Computed values

* LiBe₂BO₄ (space group I-4): r²SCAN B0 209 GPa
* CuZn (space group P-6m2): r²SCAN+rVV10 B0 138 GPa; vs measured: CuZn (Pm-3m): bulk modulus = 116.2 GPa (from measured elastic constants)
* Li2BeSnTe4 (space group I-4): r²SCAN+rVV10 B0 31 GPa
* YMg3Hf12C4N12 (space group Fmm2): r²SCAN B0 241 GPa